Compound & Space group & System & observed & Method & Result \\
\hline
Ga$_{5}$Al$_{3}$N$_{8}$ & Cm, #8 & 50% unlike-species pairs, Cm ordering & - & PBE & energy relative to the P3m1 order -1.693 meV/atom \\
FeCo & Pm$\bar{3}$m, #221 & constrained to the TiCo lattice & unstrained FeCo (CsCl type (B2), Pm-3m): saturation moment per atom = 2.35 μB (atomically ordered) & LDA & net moment 2.26 μB/atom \\
SiGe$_{5}$P$_{8}$ & Pm, #6 & - & - & AM05 & energy of formation 0.21 eV/atom \\
WMoSe$_{4}$ & C2/m, #12 & - & Mo0.5W0.5Se2 (monolayer, P63/mmc): optical gap = 1.57 eV (monolayer, 300 K, photoluminescence) & PBE+D3(BJ) & calculated band gap 0.80 eV \\
Ta$_{3}$S$_{5}$Te & - & free-standing 2D crystal, biaxially strained in plane by +2% & - & PBE & energy relative to the unstrained cell 8.798 meV/atom; mean in-plane stress, positive in tension 2.014 N/m \\
MnAuNiGe & F$\bar{4}$3m, #216 & - & - & PBE & calculated band gap 0.00 eV \\
D022 tantalum trialuminide & - & - & band gap = 0 eV (metallic, no gap) & rev-vdW-DF2 & calculated band gap 0.00 eV \\
Cs2NiO2 & I4/mmm & -1.6% biaxial strain in the (001) plane & - & PBEsol & strain normal to the (001) plane 1.214 % \\